Calculated properties

- titanium orthosilicate [No. 82]: rigid-ion Morse (force field) volume 20.0 Å³ per atom
- ordered Pb2ZnSe0.5Te2.5 [No. 6], (010)-plane biaxial strain: -2.4%: PBE volume 33.4 Å³ per atom
- molybdenum diselenide, nanosheet: HSE06@PBE electron affinity 3.31 eV
- wurtzite InN [P63mc]: PBEsol volume 15.5 Å³ per atom [experimental value: volume 15.39 Å³/atom (diffraction)]
- ordered CdS0.5Se0.25Te0.25 [No. 156]: revPBE (remark: doubtful: the gap is so narrow that the bands may be crossed or inverted) calculated smallest direct gap 0.061 eV
- ordered WSe0.25S1.75 [No. 160], (0001)-plane biaxial strain: +1%: PBE+D3(BJ) energy relative to the unstrained cell 3.143 meV/atom, mean in-plane stress, positive in tension 2.802 GPa
- Mg2PtHg [No. 194]: PET-OMAD-S (machine-learned potential) bulk modulus 86 GPa
- In2O2Te [I4/mmm]: SevenNet-l3i5 (machine-learned potential) volume 17.4 Å³ per atom
- CdI2-type platinum diselenide, applied [1-100]–[0001] shear of +2.25%: rev-vdW-DF2 lowest optical phonon at the zone centre (negative if imaginary) 164.2 cm⁻¹
- In5AlP6 [No. 115], under uniaxial strain of +2.4% in the [001] direction, other dimensions fixed: HSE06@PBE calculated band gap 1.23 eV
- barium peroxide [No. 62], at 3 GPa: HSE06@PBE calculated smallest direct gap 5.373 eV
- TiGeSi2N4O2 [P1]: MACE-MPA-0 (machine-learned potential) volume 13.5 Å³ per atom
- open-framework silicon (Si24): spline MEAM (force field) shear modulus (Hill average) 47.50 GPa, Young's modulus (Hill average) 124.5 GPa, energy relative to the diamond structure 161.1 meV/atom, Poisson's ratio (Hill average) 0.310, Vickers hardness (empirical estimate) 7.173 GPa, longitudinal speed of sound in a polycrystal 8.815 km/s [experimental value: Si (Fd-3m): shear modulus 68.1 GPa (Voigt average of single-crystal constants), Young's modulus 160 GPa (300 K, nominal value), longitudinal speed of sound 9.04 km/s; Si (diamond cubic, Fd-3m): Poisson's ratio 0.28 (300 K, (100) orientation); Si (diamond, Fd-3m): Knoop hardness 1150 kgf/mm² (300 K)]
- SnBiSbTe4, nanosheet, uniaxial strain of +3% in the sheet plane, transverse to the shortest primitive vector: PBE mean distance to the nearest neighbour 3.108 Å, height between the outermost atoms 11.10 Å, shortest distance from Sb to its first shell of neighbours 3.025 Å, longest distance from Sb to its first shell of neighbours 3.240 Å, transverse strain in the plane -0.644 %
- MnFe2Ni9 [No. 123], (110)-plane biaxial strain: -1.5%: PBEsol lattice constant a 3.490 Å, lattice constant c 10.32 Å, density 9.183 g/cm³, mean distance to the nearest neighbour 2.432 Å, shortest distance from Fe to its first shell of neighbours 2.430 Å, longest distance from Fe to its first shell of neighbours 2.500 Å
- HfReS2Se2 [No. 187], (0001)-plane biaxial strain: +3.6%: rev-vdW-DF2 lattice constant a 3.566 Å, lattice constant c 12.21 Å, density 7.242 g/cm³, mean distance to the nearest neighbour 2.575 Å, shortest distance from Se to its first shell of neighbours 2.671 Å, longest distance from Se to its first shell of neighbours 2.671 Å